Simulation summary

With r2SCAN, we obtain for the (11-20) surface of Ga2Al2NP3 [P3m1] (slab thickness = 3.7 Å) a calculated band gap E_g of 2.66 eV. With HSEsol, we obtain for a sheet of GeO [Pca21] (2 layers) a calculated band gap E_g of 3.15 eV. Calculations on ordered SnZr0.5Ti0.5S2Se2 [P-1] with OFR2 yield a calculated band gap E_g of 0.00 eV. Calculations on MnS2 (manganese disulfide) [P-3m1] with LDA (VWN) yield a calculated band gap E_g of 0.00 eV. Measurements on MnS2 (Pa-3) find a band gap of 2.0 eV (approximate value quoted from Zhou et al.). With PBEsol, we obtain for VRh2Pt [Ama2] a calculated band gap E_g of 0.00 eV. With BEEF-vdW, we obtain for the (100) surface of Mo5Ag [C2/m] (slab thickness = 7.7 Å) a calculated band gap E_g of 0.00 eV. With HSE06, we obtain for the (100) surface of LaPtAuSi2 [P4/nmm] (slab thickness = 8.6 Å) a calculated band gap E_g of 0.00 eV. With HSE06, we obtain for BaMo2F8 [Immm] (remark: not the ground state) a calculated band gap E_g of 3.47 eV.